Within r²SCAN+U, LiNi4O5 (I4/m) is found to have a largest atomic moment of 1.56 μB, a magnetisation of 0.00 T, a size of the spin polarisation at Fermi level of 0.00 % and a lead of parallel spins over the best other order of -26 meV per magnetic atom. Within r²SCAN, RuSc5 (C2/m) is found to have a largest atomic moment of 0.60 μB, a magnetisation of 0.00 T, a size of the spin polarisation at Fermi level of 0.00 % and a lead of parallel spins over the best other order of -18 meV per magnetic atom. Fe3GaN (R-3m) was studied in r²SCAN, where its largest atomic moment equals 2.22 μB, its magnetisation equals 0.00 T, its size of the spin polarisation at Fermi level equals 0.00 % and its lead of parallel spins over the best other order equals -14 meV per magnetic atom. In experiments on Ta2Mn4O9 (P-3c1), the ordered moment is 4.8 μB (trigonal corundum-derived, for Mn, 1 K, powder neutron diffraction). Within r²SCAN, Ta2Mn4O9 (P-3c1) is found to have a largest atomic moment of 4.14 μB, a magnetisation of 0.00 T and a lead of parallel spins over the best other order of -66 meV per magnetic atom. Within r²SCAN, MnZr4P6O24 (R-3) (remark: the magnetic order is undecided) is found to have a largest atomic moment of 4.37 μB, a magnetisation of 0.12 T and a lead of parallel spins over the best other order of 0.0 meV per magnetic atom. Within r²SCAN+rVV10, La2CaSb2 (I4/mmm) is found to have a largest atomic moment of 0.07 μB, a magnetisation of 0.00 T, a size of the spin polarisation at Fermi level of 0.00 % and a lead of parallel spins over the best other order of -11 meV per magnetic atom. TiVP2O8 (C2/m) was studied in r²SCAN+U, where its largest atomic moment equals 1.52 μB and its magnetisation equals 0.00 T. Within r²SCAN, Ba3GaO5 (I4/mcm) is found to have a largest atomic moment of 0.50 μB, a magnetisation of 0.08 T, a size of the spin polarisation at Fermi level of 100 % and a lead of parallel spins over the best other order of 24 meV per magnetic atom. Within r²SCAN, NiGd2P2 (P6_3/mmc) (remark: the magnetic order is undecided) is found to have a largest atomic moment of 7.02 μB, a magnetisation of 1.69 T, a size of the spin polarisation at Fermi level of 40 % and a lead of parallel spins over the best other order of 1 meV per magnetic atom. SnAlPd4Mn2 (R-3m) was studied in r²SCAN, where its largest atomic moment equals 4.11 μB, its magnetisation equals 0.84 T, its size of the spin polarisation at Fermi level equals 2 % and its lead of parallel spins over the best other order equals 15 meV per magnetic atom. RhSr2C2 (P-3m1) was studied in r²SCAN (remark: the magnetic order is undecided), where its largest atomic moment equals 0.01 μB and its size of the spin polarisation at Fermi level equals 18 %. Within r²SCAN, PdMnO4 (I4_1md) is found to have a largest atomic moment of 2.38 μB, a magnetisation of 0.00 T and a lead of parallel spins over the best other order of -36 meV per magnetic atom. BiSc2Dy (Cmcm) was studied in r²SCAN (remark: 4f moments left out), where its largest atomic moment equals 0.39 μB, its magnetisation equals 0.00 T, its size of the spin polarisation at Fermi level equals 0.00 % and its lead of parallel spins over the best other order equals -4 meV per magnetic atom. RhNbSb (F-43m) was studied in r²SCAN, where its largest atomic moment equals 0.69 μB, its magnetisation equals 0.19 T, its size of the spin polarisation at Fermi level equals 85 % and its lead of parallel spins over the best other order equals 49 meV per magnetic atom. CoCuS4 (P2_1/c) was studied in r²SCAN (remark: the magnetic order is undecided), where its largest atomic moment equals 0.78 μB, its magnetisation equals 0.05 T, its size of the spin polarisation at Fermi level equals 57 % and its lead of parallel spins over the best other order equals 3 meV per magnetic atom. Within r²SCAN, RhFe7 (Im-3m) is found to have a largest atomic moment of 2.95 μB, a magnetisation of 2.40 T, a size of the spin polarisation at Fermi level of 69 % and a lead of parallel spins over the best other order of 176 meV per magnetic atom. Experiment gives Fe3Al (Fm-3m) an ordered moment of 1.46 μB (D03, for Fe, 298 K, A site, neutron diffraction) and a saturation magnetisation of 1.1 T (293 K). Fe3Al (Fm-3m) was studied in r²SCAN, where its largest atomic moment equals 2.64 μB, its magnetisation equals 1.79 T, its size of the spin polarisation at Fermi level equals 70 % and its lead of parallel spins over the best other order equals 120 meV per magnetic atom. Within r²SCAN+D4, Hg2Tb (P6/mmm) (remark: 4f moments left out; the magnetic order is undecided) is found to have a largest atomic moment of 0.12 μB, a magnetisation of 0.04 T and a size of the spin polarisation at Fermi level of 23 %. μ-Fe7Nb6 (R-3m) was studied in r²SCAN, where its largest atomic moment equals 2.72 μB, its magnetisation equals 0.00 T, its size of the spin polarisation at Fermi level equals 0.00 % and its lead of parallel spins over the best other order equals -21 meV per magnetic atom. Experimentally, Fe2O5P (Pnma) has an ordered moment of 4.22 μB (for Fe, the larger of two iron sites, at 12.1 K). Fe2O5P (C2/c) was studied in r²SCAN+U, where its largest atomic moment equals 3.93 μB, its magnetisation equals 0.00 T and its lead of parallel spins over the best other order equals -58 meV per magnetic atom. Within r²SCAN, Sn3Cu2La3 (Cmcm) (remark: the magnetic order is undecided) is found to have a largest atomic moment of 0.18 μB, a magnetisation of 0.00 T, a size of the spin polarisation at Fermi level of 0.00 % and a lead of parallel spins over the best other order of -2 meV per magnetic atom. In experiments on CeS (Fm-3m), the ordered moment is 0.57 μB (for Ce, at a low temperature). Within r²SCAN, NaCl-type cerium monosulfide is found to have a largest atomic moment of 1.03 μB, a magnetisation of 0.00 T, a size of the spin polarisation at Fermi level of 0.00 % and a lead of parallel spins over the best other order of -13 meV per magnetic atom. Bi2CrTi4 (I4/mcm) was studied in r²SCAN, where its largest atomic moment equals 1.10 μB, its magnetisation equals 0.02 T, its size of the spin polarisation at Fermi level equals 30 % and its lead of parallel spins over the best other order equals 5 meV per magnetic atom. Within r²SCAN+U, ferrous pyrophosphate (P-1) is found to have a largest atomic moment of 3.42 μB, a magnetisation of 0.00 T and a lead of parallel spins over the best other order of -3 meV per magnetic atom.